TiHf2S4Se2 (space group P-3m1) was studied in HISS, where its computed band gap equals 1.01 eV.
tetragonal MnGaGe (space group No. 129) (-0.8% uniaxial strain parallel to [100]) was studied in HSE06 hybrid DFT, where its computed band gap equals 0.00 eV.
Within HSE06 hybrid DFT, rhombohedral Cd2AlIn3O8 (space group No. 166) is found to have a bulk elastic modulus of 154 GPa.
monoclinic Mg4ZnCdO6 (space group No. 12) was studied in r2SCAN meta-GGA (remark: doubtful), where its directional harmonic mean hole mass ⟨1/mh*⟩⁻¹ equals 1.455 m_e.
BaSrTa2N2S4 (space group I4mm) was studied in r2SCAN meta-GGA, where its atomic volume equals 20.3 Å³/atom.
Within DFT (PBEsol), orthorhombic Ti5Ag (space group No. 65) is found to have a bulk elastic modulus of 122 GPa.
tetragonal CdZnO2 (space group No. 115) was studied in DFT (PBEsol), where its bulk elastic modulus equals 123 GPa.
Ge2N2O (space group Cmc21) (+0.8% biaxial strain in the (001) plane) was studied in DFT (PBEsol), where its atomic volume equals 14.1 Å³/atom. As measured, unstrained Ge2N2O (Cmc21) has a volume of 13.68 Å³/atom (diffraction).
Within r2SCAN meta-GGA, rhombohedral BaAl2TiO6 (space group No. 148) (remark: doubtful) is found to have an electron effective mass m* of 2.60 m_e.
Within PET-OMAD-S (machine-learned potential), Au2InSn2Sb (space group P-4m2) is found to have a single-crystal elastic constant C11 of 70.79 GPa, a single-crystal elastic constant C12 of 67.83 GPa, a single-crystal elastic constant C13 of 56.99 GPa, a single-crystal elastic constant C33 of 77.26 GPa and a single-crystal elastic constant C44 of -0.36 GPa.
Within DFT (PBEsol), orthorhombic GaAl2PAs2 (space group No. 44) is found to have a shear sound speed (polycrystalline) of 3.344 km/s and a Debye temperature ΘD from the average sound velocity of 395.2 K.
Hf2PdAl3 (space group R-3m) was studied in DFT (PBEsol), where its ab-plane ρ × λ equals 17.85 10⁻¹⁶ Ω m², its ρ0λ along c equals 11.18 10⁻¹⁶ Ω m², its Poisson's ratio (Voigt–Reuss–Hill average) equals 0.250, its longitudinal wave velocity of the polycrystalline aggregate equals 5.314 km/s, its shear sound speed (polycrystalline) equals 3.069 km/s and its Debye temperature ΘD from the average sound velocity equals 397.1 K.